First-principles data

compound  space group  case  method  remark  static permittivity  lab value
ordered Sr0.25Ca0.75S  R-3m, #166  -  DFT (PBEsol)  -  11.7  -
SiO2  C2221, #20  +3% uniaxial strain parallel to [001]  r2SCAN+D3(BJ)  -  3.8  unstrained SiO2 (amorphous, vitreous silica): static permittivity = 3.8 (293 K)
ordered Mg0.25Cd0.75S0.5Te0.25Se0.25  Cm, #8  -  DFT (PBEsol)  doubtful  9.8  -
AuK3Rb2O2Te  Pmm2, #25  -  DFT (PBEsol)  -  7.9  -
gahnite (Al2ZnO4)  -  -0.75% uniaxial strain parallel to [111]  DFT (PBEsol)  -  9.0  unstrained Al2ZnO4 (spinel, Fd-3m): static permittivity = 8.71 (ceramic, microwave frequency, spark plasma sintered)
Na2AgBr3 (sodium silver bromide)  Immm, #71  -  DFT (r2SCAN)  -  8.2  -
alpha-quartz GeO2  -  -  DFT (LDA)  -  6.7  GeO2 (P42/mnm): static permittivity = 14.5 (single crystal, in the basal plane, infrared reflectance)
Ba2HfPtO6  Fm-3m  -  DFT (r2SCAN)  -  18.8  -
MoW2N6 (molybdenum tungsten nitride)  C222, #21  -  DFT (PBEsol)  doubtful  29.9  -
Fr2LuAgBr6 (francium lutetium silver bromide)  Fm-3m, #225  +1.5% uniaxial strain parallel to [110]  r2SCAN+D3(BJ)-ATM  -  8.7  -
MgZn2F6 (magnesium zinc fluoride)  P-31m, #162  -  DFT (r2SCAN)  -  6.8  -
InAl2P2N  Imm2  -  DFT (PBEsol)  doubtful  12.8  -
TeO2  C2, #5  -  DFT (PBEsol)  -  22.5  TeO2 (P41212): static permittivity = 23.4 (single crystal, 298 K)
SrRaSeTe  R3m, #160  -  DFT (r2SCAN)  -  11.5  -
Mg2CdS2O  Cm, #8  -  DFT (PBEsol)  doubtful  8.7  -
MgZn2In2O6 (magnesium zinc indium oxide)  R3m, #160  +2% (11-20) biaxial strain  DFT (r2SCAN)  -  12.5  -
LiYPdSi  F-43m  -  DFT (PBEsol)  doubtful  25.5  -
InAl4N5  Imm2  -  DFT (PBEsol)  -  9.3  -
KNa2MgH5 (potassium sodium magnesium hydride)  Immm, #71  -  DFT (PBEsol)  -  9.7  -
Cs2Se  Fdd2  -  DFT (PBEsol)  -  8.7  -
ordered Mg0.5Cd0.5GeP1.5As0.5  P1, #1  +1.5% uniaxial strain parallel to [010]  DFT (r2SCAN)  -  12.4  -
NaO (sodium oxide)  Cmce, #64  -  DFT (r2SCAN)  -  5.0  -
Y2CN2O2  P-3m1  on the lattice of Lu2CN2O2  DFT (PBEsol)  -  10.3  -
Ti2HfSiC4  P3m1, #156  -  DFT (PBEsol)  doubtful  26.9  -
zinc-blende MgSe  -  (111) in-plane biaxial strain of +2.4%, no out-of-plane cell relaxation  r2SCAN+D3(BJ)  -  6.9  -
α-PbO2-type SnO2  Pbcn  -  DFT (r2SCAN)  -  11.7  SnO2 (cassiterite, P42/mnm): static permittivity = 14 (natural mineral grains)
α-B  -  -2.4% (0001) biaxial strain  DFT (r2SCAN)  -  9.2  unstrained B (β-rhombohedral, R-3m): static permittivity = 11.55 (DC)
CaBeF4 (calcium beryllium fluoride)  I41/a, #88  +5.4% shear deformation between [110] and [001]  DFT (r2SCAN)  -  7.1  -
HfK2F4BrCl  Cm, #8  -  DFT (PBEsol)  -  7.7  -
CaMg2WO6 (calcium magnesium tungsten oxide)  R3, #146  -  r2SCAN+D3(BJ)  -  14.0  -
AlB4N5  I-4m2, #119  (001) in-plane biaxial strain of -2.25%, no out-of-plane cell relaxation  DFT (PBEsol)  -  8.4  -
Ca3SbCl3  Pm-3m, #221  -  DFT (r2SCAN)  -  17.2  -